First-principles data

calcite calcium carbonate [R-3c], (0001) biaxial strain, ε = -0.8% | HSE06@PBE | calculated band gap: 7.2 eV
Na4RuIrO6 [C2], +0.5% uniaxial strain along [100] | HSE06@PBE | calculated band gap: 0.9 eV
orthorhombic Cu1 In1 S1 Se1 [I2_12_12_1] | DFT (LDA) | calculated band gap: 0.0 eV [experiment: Cu1 In1 S1 Se1 (I-42d): band gap 1.25 eV (powder, diffuse reflectance)]
monoclinic Al2 In1 N5 Sc2 [C2/m] | DFT-PBE | calculated band gap: 1.2 eV
LaYP2 [P4/mmm] | DFT (LDA) | calculated band gap: 0.0 eV
trigonal Nb2 S8 V1 W1 [P3m1] | DFT (LDA) | calculated band gap: 0.0 eV
trigonal As1 Ge2 S5 Sb1 [P3m1] | GLLB-SC | calculated band gap: 0.8 eV
rhombohedral Mg4 O7 Zn3 [R3m], (0001) biaxial strain, ε = +1% | DFT-PBEsol | calculated band gap: 2.2 eV
trigonal neodymium oxysulphide (Nd2O2S) [P-3m1], in the Nd2O2Se lattice | DFT-PBEsol | calculated band gap: 0.0 eV [experiment: unstrained Nd2O2S (P-3m1): optical gap 4.28 eV (at an unstated temperature)]
trigonal elemental selenium (Se) [P3_121], +2% [0001] uniaxial strain, lateral dimensions fixed | WC | calculated band gap: 0.2 eV [experiment: unstrained Se (P3121): band gap 1.81 eV]
tetragonal scandium orthoniobate (ScNbO4) [P-4m2], at a pressure of 12 GPa | DFT-PBE | calculated band gap: 1.9 eV [experiment: ScNbO4 (monoclinic wolframite-type, P2/c) at ambient pressure: band gap 4.8 eV (powder, UV-vis diffuse reflectance)]
trigonal Hg2 Se1 Te1 [P3m1] | DFT-HSE06 | calculated band gap: 0.0 eV
α-aluminum trifluoride [R-3c], at a pressure of 6 GPa | PBE0@PBE | calculated band gap: 11.4 eV [experiment: AlF3 (R-3c) at ambient pressure: band gap 11.0 eV (approximate value)]
monoclinic Ga3 In5 Se8 [C2] | DFT-PBEsol | calculated band gap: 0.4 eV
BaTe [Fm-3m], on the lattice of SrTe | PBEsol0 | calculated band gap: 2.2 eV
rhombohedral Co3 Pt1 Rh1 [R3m], (0001) biaxial strain, ε = +1.6% | DFT-PBEsol | calculated band gap: 0.0 eV
monoclinic Li2 Nb1 O6 Ta1 [C2], (100) biaxial strain, ε = -1% | SCAN | calculated band gap: 4.1 eV
monoclinic Cl2 H4 Mg1 O2 [C2/m], +1.12% [001]/[010] shear strain | DFT-HSE06 | calculated band gap: 6.8 eV
monoclinic indium sulphide (In2S3) [Cc] | DFT-PBEsol | calculated band gap: 1.5 eV [experiment: In2S3 (beta, tetragonal, I41/amd): band gap 2.0 eV (single crystal, optical absorption)]
8H-carborundum | HSE06@PBE | calculated band gap: 2.7 eV [experiment: band gap 2.86 eV (8H, indirect, exciton gap)]
monoclinic Al4 As1 Ba2 P3 [P2_1], -1.5% [100] uniaxial strain, lateral dimensions fixed | DFT-HSE06 | calculated band gap: 1.6 eV
Sr6SnGeO2 [Imm2] | DFT-PBEsol | calculated band gap: 0.0 eV
tetragonal Ba2 O6 Sn1 Ti1 [P4/mmm] | PW91 | calculated band gap: 1.9 eV
trigonal C2 Ge2 Si3 Ta1 [P3m1], at a pressure of 6 GPa | rev-vdW-DF2 | calculated band gap: 0.0 eV
trigonal Ga2 In1 O6 Sc1 [P-3m1] | DFT-PBEsol | calculated band gap: 1.9 eV
hexagonal Si1 Sn1 [P6_3mc] | GW (G₀W₀@PBE) | calculated band gap: 0.6 eV
trigonal Hf1 N3 Ti1 V1 [P3m1], (10-10) biaxial strain, ε = -0.8% | MS2 | calculated band gap: 0.0 eV
SbNbO4 [Pnna] | DFT-PBE | calculated band gap: 2.4 eV [experiment: SbNbO4 (Pna21): band gap 3.1 eV (powder)]
tetragonal Sb2 Sn1 Te4 [I-4m2], at a pressure of 4 GPa | DFT-PBE | calculated band gap: 0.0 eV
trigonal Al1 As2 Ga2 P1 [P3m1], +2.4% uniaxial deformation along [0001] | GW (G₀W₀@LDA) | calculated band gap: 1.0 eV
tetragonal O6 Ru1 Sr2 Zr1 [I4/m], (001) biaxial strain, ε = -3% | DFT-HSE06 (remark: doubtful: the run may have ended in a false, metastable or unconverged electronic or spin state) | calculated band gap: 0.0 eV
monoclinic Br6 Ir1 Ti1 [C2/c] | PBE+D3(BJ) (remark: doubtful: the gap is so narrow that the bands may be crossed or inverted) | calculated band gap: 0.1 eV